Computed values

Formula & Symmetry & Case & Method & Remark & Top optical phonon [cm-1] & experiment \\
\hline
SnZrSr$_2$O$_6$ & Fm-3m & - & rigid-ion Morse (force field) & without LO-TO splitting & 934 & - \\
Ni$_3$RuGe$_3$Si & Pm & - & SevenNet-0 (machine-learned potential) & doubtful: it relaxed to a cell whose proportions differ from the given one's by over 8%; without LO-TO splitting & 348 & - \\
rutile titania & P4$_2$/mnm & -3% (001) biaxial strain, out-of-plane dimension fixed & Buckingham (force field) & without LO-TO splitting & 988 & unstrained TiO2 (rutile, P42/mnm): highest zone-centre phonon = 826 cm⁻¹ (Raman-active B2g mode) \\
Ta3Nb3C2N4 & P-3m1 & - & MACE-MPA-0 (machine-learned potential) & without LO-TO splitting & 557 & - \\
ZnSe & P4/nmm & +1.5% biaxial strain in the (001) plane & PET-MAD-S 1.6+D3(BJ) (machine-learned potential) & without LO-TO splitting & 241 & unstrained ZnSe (zinc blende, F-43m): highest zone-centre phonon = 205 cm⁻¹ (powder, 300 K, Raman scattering) \\
B2 potassium bromide & - & - & r²SCAN & without LO-TO splitting & 93 & KBr (Fm-3m): highest zone-centre phonon = 115 cm⁻¹ (film, far-infrared transmission) \\
Ga2AsSb & P-4m2 & on the lattice of In2AsSb & MACE-MPA-0 (machine-learned potential) & without LO-TO splitting & 177 & - \\
Ga$_2$InP$_3$ & Imm2 & at 8 gigapascals & GGA-PBEsol & without LO-TO splitting & 419 & - \\